Simulation summary

compound & symmetry & system & theory & remark & result & experimental value \\
\hline
trigonal Al₂NP & P3m1 & - & r2SCAN+D3(BJ)-ATM & - & volume 13.7 Å³/atom & - \\
cubic perovskite cesium lead fluoride & - & -1% biaxial strain parallel to (001) & GGA-PBE & - & volume 23.1 Å³/atom & unstrained CsPbF3 (Pm-3m): volume 21.77 Å³/atom (diffraction) \\
rhombohedral BiGaPd₃S₂ & R3̄m & - & GGA-PBEsol & - & density of states within about 0.2 eV of the Fermi level 0.423 states/eV per atom & - \\
titanium tribromide & - & free-standing 2D crystal & r²SCAN & - & electron affinity 4.92 eV & - \\
In2SeS & P3m1 & at 1.5 GPa & PBE+D3(BJ) & - & change in volume -4.491 % & - \\
monoclinic ordered ScSbS₁.₅Te₁.₅ & Cm & - & PET-OMat-S (machine-learned potential) & - & shear modulus (Hill average) 8.09 GPa; Young's modulus (Hill average) 21.33 GPa; Poisson's ratio (Hill average) 0.318; longitudinal speed of sound in a polycrystal 2.584 km/s; transverse speed of sound in a polycrystal 1.335 km/s; elastic Debye temperature 143.7 K & - \\
wurtzite zinc telluride & P6₃mc & - & GGA-PBEsol & - & lowest optical phonon at the zone centre (negative if imaginary) 44.36 cm⁻¹ & - \\
hexagonal AlBAs₂ & P6̄m2 & - & r2SCAN+D3(BJ) & - & density of states within about 0.2 eV of the Fermi level 0.054 states/eV per atom & - \\
monoclinic GaIn₂Sb₃ & Pm & +3% axial strain in the [001] direction & GGA-PBE & - & volume 34.9 Å³/atom & - \\
BiSb₃Se₄Te₂ & - & free-standing 2D crystal, in-plane εxx = εyy = -1.6% & GGA-PBEsol & - & ionization energy 5.55 eV & - \\
hexagonal WNbSe₄ & P6̄m2 & -3.6% biaxial strain parallel to (0001) & GFN1-xTB (tight binding) & - & density of states within about 0.2 eV of the Fermi level 0.819 states/eV per atom; energy relative to the unstrained cell 22.54 meV/atom; mean in-plane stress, positive in tension -5.573 GPa & - \\
trigonal ordered In₀.₅Al₀.₅N & P3m1 & -3% biaxial strain parallel to (0001) & PBEsol+D3 & doubtful: so small a gap may close between the k-points & calculated band gap 0.06 eV & In0.5Al0.5N (alloy, wurtzite, P63mc): optical gap 2.56 eV (film, sputtered on sapphire, degenerate n-type 10^20-10^21 cm-3, Burstein-Moss shifted) \\
GeS & - & sheet & GGA-PBEsol & - & lattice constant a 3.744 Å; lattice constant b 4.009 Å; mean distance to the nearest neighbour 2.375 Å; height between the outermost atoms 2.409 Å; shortest distance from S to its first shell of neighbours 2.375 Å; longest distance from S to its first shell of neighbours 2.510 Å & - \\
orthorhombic Sn₂PdIn₅ & Pmm2 & - & SevenNet-l3i5 (machine-learned potential) & doubtful: it relaxed to a cell whose proportions differ from the given one's by over 8% & formation energy -0.05 eV/atom & - \\
Ca2FeMoO6 & P21/c & +1.5% biaxial strain in the (010) plane & GGA-PBEsol & doubtful & calculated band gap 0.22 eV & - \\
Sm-type lithium & - & -1% axial strain in the [0001] direction & PET-MAD-S 1.6 (machine-learned potential) & without LO-TO splitting & highest zone-center phonon frequency 272 cm-1 & - \\